{"compound": "Ni5Ta", "space_group": "#216", "system": "ε_[111] = +1.2%, uniaxial", "method": "optB88-vdW", "density of states within about 0.2 eV of the Fermi level [states/eV per atom]": 0.740}
{"compound": "Zn2SiS4", "space_group": "Fd-3m", "method": "PET-OMat-S (machine-learned potential)", "volume [Å³/atom]": 18}
{"compound": "Mo3WSSe7", "space_group": "#156", "system": "P = 1.5 GPa", "method": "r2SCAN+D3(BJ)", "lowest optical phonon at the zone centre (negative if imaginary) [cm⁻¹]": 20.81}
{"compound": "hafnon (HfSiO4)", "system": "ε_[001] = +0.5%, uniaxial", "method": "r2SCAN", "calculated smallest direct gap [eV]": 6.373}
{"compound": "MgZn3Se4", "space_group": "R3m", "method": "PBEsol+D3(BJ)", "calculated smallest direct gap [eV]": 1.283}
{"compound": "BaVNiP2", "space_group": "I-4m2", "system": "+0.8% biaxial strain in the (110) plane", "method": "SevenNet-0 (machine-learned potential)", "energy relative to the unstrained cell [meV/atom]": 1.088, "mean in-plane stress, positive in tension [GPa]": 1.105}
{"compound": "WCoIrRh", "space_group": "I-4m2", "method": "r2SCAN", "density of states within about 0.2 eV of the Fermi level [states/eV per atom]": 0.441, "mean Fermi velocity [10⁵ m/s]": 5.302, "spin polarisation near the Fermi level [%]": -6.86, "largest spin moment on one atom [μB]": 1.799}
{"compound": "Bi2BaS4", "space_group": "#166", "method": "r2SCAN+rVV10", "remark": "without LO-TO splitting", "top optical phonon [cm-1]": 267}
{"compound": "Ga2InAlAs3Sb", "space_group": "#38", "system": "(001) plane strained biaxially by +1.5%", "method": "r2SCAN", "lattice constant a [Å]": 4.220, "lattice constant b [Å]": 8.492, "lattice constant c [Å]": 11.67, "density [g/cm³]": 4.986, "mean distance to the nearest neighbour [Å]": 2.543, "shortest distance from In to its first shell of neighbours [Å]": 2.605}
{"compound": "cubic HgTe", "space_group": "#216", "method": "MN12-SX", "calculated band gap [eV]": 0.0, "measured": "band gap 0 eV (a semimetal, at an unstated temperature)"}
{"compound": "Pb3SnCl8", "space_group": "#8", "method": "mBJ", "mean electron mass [m_e]": 0.77}
{"compound": "Pd7InAu4", "space_group": "#215", "method": "HSE06", "energy of formation [eV/atom]": 0.1}
{"compound": "SnInRhRu", "space_group": "#216", "method": "rev-vdW-DF2", "volume [Å³/atom]": 17}
{"compound": "MoPtNi2", "space_group": "I-4m2", "method": "WC", "density of states within about 0.2 eV of the Fermi level [states/eV per atom]": 0.794, "mean Fermi velocity [10⁵ m/s]": 3.028}
{"compound": "AuCN", "space_group": "#183", "method": "HSE06+D3(BJ)", "calculated smallest direct gap [eV]": 2.133}
{"compound": "CuAu", "space_group": "#187", "method": "mBEEF", "volume [Å³/atom]": 14, "measured": "CuAu (P4/mmm): volume 14.39 Å³/atom (diffraction)"}
{"compound": "B4NP2As", "space_group": "#8", "method": "evGW0@r2SCAN", "calculated band gap [eV]": 1.3}
{"compound": "Al6N5As", "space_group": "#157", "method": "PBEsol", "energy of formation [eV/atom]": -1.1}
{"compound": "Cu2AgBa2", "space_group": "#166", "method": "SOGGA", "energy of formation [eV/atom]": 0.0}
{"compound": "AlB3P4", "space_group": "#8", "method": "GFN1-xTB (tight binding)", "calculated band gap [eV]": 0.6}
{"compound": "YScSe2", "space_group": "P4/mmm", "method": "HISS+SOC", "calculated band gap [eV]": 0.0}
{"compound": "Ta3Mo5", "space_group": "Im-3m", "method": "LDA", "volume [Å³/atom]": 16}
{"compound": "SnZn2Hf2", "space_group": "#65", "method": "vdW-DF3-opt1", "volume [Å³/atom]": 18}
{"compound": "AlIn3Sb4", "space_group": "#25", "method": "r2SCAN", "volume [Å³/atom]": 34}
{"compound": "CuPt-type AgPd", "method": "HSE06", "volume [Å³/atom]": 16}
{"compound": "GeSi7", "space_group": "#115", "system": "(001) plane strained biaxially by +4.5%", "method": "Tersoff (force field)", "volume [Å³/atom]": 21}
{"compound": "In2Sc2YN5", "space_group": "#12", "method": "PET-OMAD-S (machine-learned potential)", "remark": "without LO-TO splitting", "top optical phonon [cm-1]": 571}
{"compound": "InSiS3", "space_group": "#162", "method": "HSE06+D3", "volume [Å³/atom]": 22}
{"compound": "CuAg2SbS4", "space_group": "#121", "method": "LDA", "energy of formation [eV/atom]": -0.2}
{"compound": "Hf2MgC", "space_group": "#160", "method": "PBEsol", "phonon-limited resistivity at 300 K [μΩ cm]": 27}
{"compound": "Cs2Pb2I2Cl3Br", "space_group": "Amm2", "system": "+5.4% shear strain between [100] and [001]", "method": "SG4", "energy relative to the unstrained cell [meV/atom]": 1.286, "shear stress [GPa]": 0.217}
{"compound": "Sr2CN2F2", "space_group": "#164", "method": "revTPSS", "energy of formation [eV/atom]": -2.2}